{"compound": "Sb3S3O2", "space_group": "I4/mmm", "method": "SevenNet-0+D3(BJ) (machine-learned potential)", "average volume per atom [Å^3/atom]": 18.9}
{"compound": "V5IrSi2", "space_group": "P-4m2", "method": "GGA-PBEsol", "average volume per atom [Å^3/atom]": 12.6}
{"compound": "CoPtCu5", "space_group": "Cm", "system": "(001) plane strained biaxially by +1%", "method": "PET-OMat-S (machine-learned potential)", "average volume per atom [Å^3/atom]": 12.5}
{"compound": "AgZnBi", "space_group": "C2/m", "method": "HISS", "average volume per atom [Å^3/atom]": 23.3}
{"compound": "Ta4Ru2NiAl9", "space_group": "P4mm", "method": "BEEF-vdW", "average volume per atom [Å^3/atom]": 15.4}
{"compound": "thortveitite-type indium digermanate", "space_group": "C2/m", "system": "(100) plane strained biaxially by -2.4%", "method": "r²SCAN", "average volume per atom [Å^3/atom]": 12.7, "experiment": "unstrained In2Ge2O7 (C2/m): volume = 12.54 Å³/atom (diffraction)"}
{"compound": "MnNi15", "space_group": "Pm-3m", "method": "r²SCAN", "average volume per atom [Å^3/atom]": 10.8}
{"compound": "carbon ditelluride (CTe2)", "space_group": "P4_2/mnm", "system": "pressurized to 0.5 GPa", "method": "r2SCAN+D3(BJ)", "average volume per atom [Å^3/atom]": 33.9}
{"compound": "chalcopyrite zinc tin diphosphide", "system": "(110) plane strained biaxially by +3%", "method": "PET-OMAD-S (machine-learned potential)", "average volume per atom [Å^3/atom]": 23.2}
{"compound": "Ti3NbMn4", "space_group": "Pmmm", "method": "MACE-MPA-0 (machine-learned potential)", "average volume per atom [Å^3/atom]": 13.6}
{"compound": "Ag7Cu", "space_group": "R-3m", "system": "(0001) plane strained biaxially by -2%", "method": "r²SCAN", "average volume per atom [Å^3/atom]": 16.3}
{"compound": "MgZn3O4", "space_group": "Pmc21", "method": "rigid-ion Morse (force field)", "average volume per atom [Å^3/atom]": 11.7}
{"compound": "TiFe2CoNi", "space_group": "P4mm", "method": "GGA-PBEsol", "average volume per atom [Å^3/atom]": 11.9}
{"compound": "Ti5Ta", "space_group": "P-62m", "method": "GGA-PBEsol", "average volume per atom [Å^3/atom]": 16.9}
{"compound": "MgB2S4", "space_group": "I4/m", "method": "DFT-LDA", "average volume per atom [Å^3/atom]": 16.2}
{"compound": "Fe2CoNi5", "space_group": "Pmmm", "method": "GGA-PBEsol", "average volume per atom [Å^3/atom]": 10.6}
{"compound": "UAsTe", "space_group": "P4/nmm", "method": "MS0", "average volume per atom [Å^3/atom]": 24.8, "experiment": "volume = 25.36 Å³/atom (diffraction)"}
{"compound": "TiAlO3", "space_group": "Pnma", "system": "+3% [010] uniaxial strain", "method": "r²SCAN", "average volume per atom [Å^3/atom]": 9.1}
{"compound": "Mo3Ir2", "space_group": "P4/mmm", "method": "GGA-PBEsol", "average volume per atom [Å^3/atom]": 14.8}
{"compound": "chalcopyrite cadmium silicon diphosphide", "system": "-0.8% [110] uniaxial strain", "method": "GGA-PBEsol", "average volume per atom [Å^3/atom]": 20.8}
{"compound": "PIN (Pb2InNbO6)", "space_group": "Fm-3m", "method": "MS2", "average volume per atom [Å^3/atom]": 13.8}
{"compound": "HfFePtSi2", "space_group": "I-4m2", "method": "HSE", "average volume per atom [Å^3/atom]": 14.4}
{"compound": "WMoSeTe3", "space_group": "P3m1", "method": "rev-vdW-DF2", "average volume per atom [Å^3/atom]": 24.1}
{"compound": "Sr2Ni2SnSi3", "space_group": "Cm", "method": "HSE", "average volume per atom [Å^3/atom]": 19.6}
{"compound": "Pb6SnO8", "space_group": "Fm-3m", "method": "DFT-LDA", "average volume per atom [Å^3/atom]": 17.5}
{"compound": "Zr2Hf2S7Se", "space_group": "Cm", "system": "pressurized to 2 GPa", "method": "SG4", "average volume per atom [Å^3/atom]": 21.7}
{"compound": "Mn3Fe3Co2Pd2", "space_group": "P4mm", "method": "BEEF-vdW", "average volume per atom [Å^3/atom]": 13.1}
{"compound": "Bi3SbSeTe5", "space_group": "Pm", "method": "rev-vdW-DF2", "average volume per atom [Å^3/atom]": 33.4}
{"compound": "wurtzite-derived Zn2PN3", "method": "GGA-PBEsol", "average volume per atom [Å^3/atom]": 10.4}
{"compound": "xenon (Xe)", "space_group": "P6_3/mmc", "method": "DFT-LDA", "average volume per atom [Å^3/atom]": 50.0}
{"compound": "C5N4", "space_group": "R3c", "system": "at 1 GPa", "method": "HSE06+D3", "average volume per atom [Å^3/atom]": 13.7}
{"compound": "Ba3As2N", "space_group": "P-62m", "method": "GGA-PBEsol", "average volume per atom [Å^3/atom]": 29.5}